First-principles data

We ran PET-OMat-S+D3(BJ) (machine-learned potential) on coesite (SiO2) (space group C2/c) and found that its volume is 11.6 Å³ per atom. Measurements on SiO2 (C2/c) find a volume of 12.71 Å³/atom (diffraction). When trigonal CaLaPtCu (space group P3m1) is calculated with PET-OMat-S (machine-learned potential), the volume is 25.6 Å³ per atom. We ran PBEsol on ilmenite cadmium metastannate ((10$\bar{1}$0) in-plane biaxial strain of -1.2%) and found that its volume is 12.8 Å³ per atom. When hexagonal Na$_{2}$AgAuSe$_{2}$ (space group P$\bar{6}$m2) is calculated with LDA, the volume is 21.3 Å³ per atom. When tetragonal InAg$_{6}$Al (space group P4/mmm) is calculated with rev-vdW-DF2, the volume is 17.5 Å³ per atom. We ran EAM (force field) on bcc molybdenum (uniaxial [001] strain of -3%) and found that its volume is 15.4 Å³ per atom. In experiments on unstrained Mo (Im-3m), the volume is 15.59 Å³/atom (diffraction). When LaYW2N6 (space group Amm2) is calculated with optB88-vdW, the volume is 14.6 Å³ per atom. When orthorhombic Ga$_{3}$AlAs$_{4}$ (space group Amm2) is calculated with mBEEF, the volume is 23.0 Å³ per atom. We ran PET-MAD-S 1.6 (machine-learned potential) on rhombohedral Al$_{3}$B$_{2}$As$_{5}$ (space group R3m) and found that its volume is 19.2 Å³ per atom. When monoclinic W$_{2}$Ru$_{2}$CN (space group Pm) is calculated with PBEsol, the volume is 11.5 Å³ per atom. We ran LDA+U on hexagonal CsVI$_{3}$ (space group P6$_{3}$/mmc) (remark: not the ground state) and found that its volume is 36.2 Å³ per atom. As measured, it has a volume of 38.72 Å³/atom (diffraction). We ran PBEsol+D3(BJ) on rhombohedral strontium zinc oxide (space group R$\bar{3}$m) ((0001) in-plane biaxial strain of -2.4%) and found that its volume is 17.5 Å³ per atom. As measured, unstrained SrZnO2 (Pnma) has a volume of 13.90 Å³/atom (diffraction). We ran HISS on rhombohedral Ag$_{4}$SrSb$_{2}$ (space group R$\bar{3}$m) and found that its volume is 23.8 Å³ per atom. As measured, it has a volume of 23.19 Å³/atom (295 K, diffraction). We ran rVV10 on monoclinic RbTaSCl$_{4}$ (space group C2) and found that its volume is 27.4 Å³ per atom. We ran HISS on trigonal In$_{4}$Al$_{2}$AsSb$_{5}$ (space group P3m1) ((0001) in-plane biaxial strain of -2%) and found that its volume is 30.5 Å³ per atom. When cubic W$_{3}$V (space group Fm$\bar{3}$m) is calculated with PBEsol, the volume is 15.0 Å³ per atom. We ran EAM (force field) on rhombohedral PdAu (space group R$\bar{3}$m) and found that its volume is 15.8 Å³ per atom. We ran PET-OMat-S (machine-learned potential) on tetragonal Y$_{2}$IrAgC (space group P4/mmm) and found that its volume is 19.5 Å³ per atom. When tetragonal Ti$_{3}$ReNi$_{2}$ (space group P4/mmm) (uniaxial [100] strain of +3%) is calculated with r²SCAN, the volume is 14.1 Å³ per atom. When cubic IrAsTe (space group P2$_{1}$3) is calculated with r²SCAN, the volume is 19.9 Å³ per atom. We ran PET-OMat-S (machine-learned potential) on monoclinic GaAl$_{3}$N$_{3}$As (space group Pm) (uniaxial [100] strain of -0.8%) and found that its volume is 13.4 Å³ per atom. When cubic CdPtSn (space group F$\bar{4}$3m) is calculated with LDA, the volume is 20.9 Å³ per atom. We ran r²SCAN+rVV10 on monoclinic FeNi$_{2}$Te$_{4}$ (space group C2/m) ((001) in-plane biaxial strain of +1%) and found that its volume is 19.9 Å³ per atom. We ran PET-OMat-S+D3(BJ) (machine-learned potential) on tetragonal gallium arsenide (space group P4$_{2}$/mnm) and found that its volume is 24.3 Å³ per atom. In experiments on GaAs (F-43m), the volume is 22.59 Å³/atom (diffraction).